DFT results

## rhombohedral Pt3 Zn4 in R-3m
HSE results
stiffness matrix element C33: 194.2 GPa
stiffness matrix element C44: 20.13 GPa
ν<sub>H</sub>: 0.388
isotropic aggregate V<sub>P</sub>: 3.826 km s⁻¹
v<sub>t</sub> (polycrystal): 1.635 km s⁻¹
elastic Debye temperature θ<sub>D</sub>: 220.3 K

## tetragonal Ba1 F1 Ge1 Sc1 in P4/nmm, in the unit cell of BaScSiF
r²SCAN results
stiffness matrix element C33: 49.65 GPa
stiffness matrix element C44: 21.05 GPa
ν<sub>H</sub>: 0.278
isotropic aggregate V<sub>P</sub>: 4.091 km s⁻¹
v<sub>t</sub> (polycrystal): 2.269 km s⁻¹
elastic Debye temperature θ<sub>D</sub>: 256.8 K

## CaCoGe in P4/nmm, at 6 GPa
HSE results
stiffness matrix element C33: 132.5 GPa
stiffness matrix element C44: 44.37 GPa
ν<sub>H</sub>: 0.253
isotropic aggregate V<sub>P</sub>: 5.716 km s⁻¹
v<sub>t</sub> (polycrystal): 3.289 km s⁻¹
elastic Debye temperature θ<sub>D</sub>: 420.1 K

## tetragonal cesium tetrabromomanganate(II) in I4/mmm
r²SCAN results
remark: not the ground state
stiffness matrix element C33: 32.73 GPa
stiffness matrix element C44: 3.48 GPa
largest on-site spin moment: 4.637 μB
ν<sub>H</sub>: 0.322
isotropic aggregate V<sub>P</sub>: 2.573 km s⁻¹
v<sub>t</sub> (polycrystal): 1.319 km s⁻¹

## trigonal Bi1 Ge1 I6 K1 in P312
GGA-PBEsol results
stiffness matrix element C33: 10.02 GPa
stiffness matrix element C44: 4.15 GPa
ν<sub>H</sub>: 0.336
isotropic aggregate V<sub>P</sub>: 1.875 km s⁻¹
v<sub>t</sub> (polycrystal): 0.932 km s⁻¹
elastic Debye temperature θ<sub>D</sub>: 88.65 K

## tetragonal Ag3 Ni4 W1 in I4/mmm
GGA-PBEsol results
stiffness matrix element C33: 215.8 GPa
stiffness matrix element C44: 101.2 GPa
ν<sub>H</sub>: 0.330
isotropic aggregate V<sub>P</sub>: 4.894 km s⁻¹
v<sub>t</sub> (polycrystal): 2.466 km s⁻¹
elastic Debye temperature θ<sub>D</sub>: 347.4 K

## TaRu4Al3 in P4/mmm
HSE results
stiffness matrix element C33: 454.5 GPa
stiffness matrix element C44: 112.8 GPa
ν<sub>H</sub>: 0.269
isotropic aggregate V<sub>P</sub>: 6.489 km s⁻¹
v<sub>t</sub> (polycrystal): 3.647 km s⁻¹
elastic Debye temperature θ<sub>D</sub>: 504.3 K

## CsZn4P3 in R-3m
GGA-PBEsol results
stiffness matrix element C33: 94.32 GPa
stiffness matrix element C44: 26.81 GPa
ν<sub>H</sub>: 0.248
isotropic aggregate V<sub>P</sub>: 4.551 km s⁻¹
v<sub>t</sub> (polycrystal): 2.635 km s⁻¹
elastic Debye temperature θ<sub>D</sub>: 316.9 K

## rhombohedral Co1 Ni2 Si4 in R-3m
r²SCAN results
stiffness matrix element C33: 337.9 GPa
stiffness matrix element C44: 114.4 GPa
ν<sub>H</sub>: 0.326
isotropic aggregate V<sub>P</sub>: 7.054 km s⁻¹
v<sub>t</sub> (polycrystal): 3.586 km s⁻¹
elastic Debye temperature θ<sub>D</sub>: 512.9 K

## tetragonal Au1 Mg2 Pt9 in P4/mmm
GGA-PBEsol results
stiffness matrix element C33: 299.5 GPa
stiffness matrix element C44: 89.68 GPa
ν<sub>H</sub>: 0.349
isotropic aggregate V<sub>P</sub>: 4.232 km s⁻¹
v<sub>t</sub> (polycrystal): 2.036 km s⁻¹
elastic Debye temperature θ<sub>D</sub>: 275.6 K

## tetragonal Ca1 Cd1 O2 in P4/mmm
vdW-DF2 results
stiffness matrix element C33: 184.7 GPa
stiffness matrix element C44: 59.92 GPa
ν<sub>H</sub>: 0.267
isotropic aggregate V<sub>P</sub>: 5.919 km s⁻¹
v<sub>t</sub> (polycrystal): 3.335 km s⁻¹
elastic Debye temperature θ<sub>D</sub>: 452.4 K

## tetragonal Ag1 Ni3 Ti8 in P4/mmm
GGA-PBEsol results
stiffness matrix element C33: 176.3 GPa
stiffness matrix element C44: 84.24 GPa
ν<sub>H</sub>: 0.315
isotropic aggregate V<sub>P</sub>: 6.038 km s⁻¹
v<sub>t</sub> (polycrystal): 3.140 km s⁻¹
elastic Debye temperature θ<sub>D</sub>: 426.5 K

## LuNiC2 in P4/nmm
HSE results
stiffness matrix element C33: 399.4 GPa
stiffness matrix element C44: 74.49 GPa
ν<sub>H</sub>: 0.277
isotropic aggregate V<sub>P</sub>: 5.691 km s⁻¹
v<sub>t</sub> (polycrystal): 3.159 km s⁻¹
elastic Debye temperature θ<sub>D</sub>: 472.1 K
measured: LuNiC2 (monoclinic CDW superstructure, Cm): Debye temperature 500 K (single crystal, calorimetric, low temperature specific heat)

## rhombohedral Ni3 S1 Se1 Tl2 in R3m
r²SCAN results
stiffness matrix element C33: 88.71 GPa
stiffness matrix element C44: 30.58 GPa
ν<sub>H</sub>: 0.333
isotropic aggregate V<sub>P</sub>: 3.187 km s⁻¹
v<sub>t</sub> (polycrystal): 1.595 km s⁻¹
elastic Debye temperature θ<sub>D</sub>: 203.9 K

## trigonal Pt4 Se8 Ta1 Te2 in P3m1
r2SCAN+D3(BJ) results
stiffness matrix element C33: 24.38 GPa
stiffness matrix element C44: 18.60 GPa
ν<sub>H</sub>: 0.240

## trigonal Br1 Rh1 Te1 in P3m1
vdW-DF results
stiffness matrix element C33: 23.76 GPa
stiffness matrix element C44: 6.32 GPa
ν<sub>H</sub>: 0.294